{"formula": "Ca2BiTaO6", "sg": "Fm-3m", "xc": "GGA-PBEsol", "atomic volume [Å³ per atom]": 15.0}
{"formula": "RuIrNi3Al5", "sg": "P-1", "case": "P-1 order with 33% unlike pairs", "xc": "r²SCAN", "atomic volume [Å³ per atom]": 13.5}
{"formula": "hexagonal CdZnSSe", "sg": "No. 186", "case": "+2% biaxial strain parallel to (10-10)", "xc": "GGA-PBEsol", "atomic volume [Å³ per atom]": 23.9}
{"formula": "orthorhombic C16H8S3", "sg": "No. 19", "xc": "SevenNet-l3i5+D3(BJ) (machine-learned potential)", "atomic volume [Å³ per atom]": 10.6, "observed": "volume 11.37 Å³/atom (173 K, diffraction)"}
{"formula": "TaWMo4CuIr", "sg": "Pmm2", "case": "+2% biaxial strain in the (010) plane", "xc": "MACE-MPA-0 (machine-learned potential)", "atomic volume [Å³ per atom]": 15.9}
{"formula": "monoclinic K3InH2F4", "sg": "No. 12", "xc": "GGA-PBEsol", "atomic volume [Å³ per atom]": 17.8}
{"formula": "Hf3Ta3Si4", "sg": "Amm2", "case": "+1% uniaxial strain along [100]", "xc": "r²SCAN", "atomic volume [Å³ per atom]": 16.7}
{"formula": "SnSTe", "sg": "P21/m", "xc": "rVV10", "atomic volume [Å³ per atom]": 30.3}
{"formula": "trigonal SnGeSe3", "sg": "No. 162", "xc": "LDA", "atomic volume [Å³ per atom]": 24.2}
{"formula": "antifluorite Mg2Ge", "sg": "Fm-3m", "xc": "HSE", "atomic volume [Å³ per atom]": 21.6}
{"formula": "monoclinic NaAuTe2", "sg": "No. 12", "xc": "MACE-MPA-0 (machine-learned potential)", "remark": "doubtful: it relaxed to a cell whose proportions differ from the given one's by over 8%", "atomic volume [Å³ per atom]": 33.9}
{"formula": "Sc3Sb2Te", "sg": "P63/mmc", "case": "-1% uniaxial strain along [1-100]", "xc": "r²SCAN", "atomic volume [Å³ per atom]": 25.5}
{"formula": "trigonal ScAl2B5N8", "sg": "No. 156", "xc": "r2SCAN+D3(BJ)-ATM", "atomic volume [Å³ per atom]": 10.8}
{"formula": "orthorhombic MnNi5Cu6", "sg": "No. 71", "case": "at 3 GPa", "xc": "MACE-MPA-0 (machine-learned potential)", "atomic volume [Å³ per atom]": 11.5}
{"formula": "Ga3B4N4P3", "sg": "R3m", "xc": "rev-vdW-DF2", "atomic volume [Å³ per atom]": 11.4}
{"formula": "rhombohedral Co4Ga3Pb", "sg": "No. 166", "xc": "MACE-MPA-0 (machine-learned potential)", "atomic volume [Å³ per atom]": 13.9}